Computed values

When gamma-cuprous bromide (-1% biaxial strain in the (111) plane) is calculated with GFN1-xTB (tight binding) (remark: without LO-TO splitting), the highest optical phonon frequency at Γ is 173 cm-1. Experimentally, unstrained CuBr (F-43m) has a highest zone-centre phonon of 135 cm⁻¹ (77 K, inelastic neutron scattering).

We ran HSE06@PBE on AlInP2 [P3m1] (+0.5% biaxial strain in the (0001) plane) and found that its calculated band gap is 2.0 eV. In experiments on In0.5Al0.5P (zincblende random alloy, F-43m), the smallest direct gap is 2.6 eV (film, low-temperature optical absorption).

When Ag6MgCl8 [Fm-3m] (-1.6% biaxial strain in the (110) plane) is calculated with PBE0@PBE, the calculated band gap is 3.3 eV.

We ran LDA on GaN (gallium(III) nitride) [P-6m2] (remark: doubtful: it includes the strain energy of another functional's geometry) and found that its total energy with respect to the P63mc structure is 665.9 meV/atom.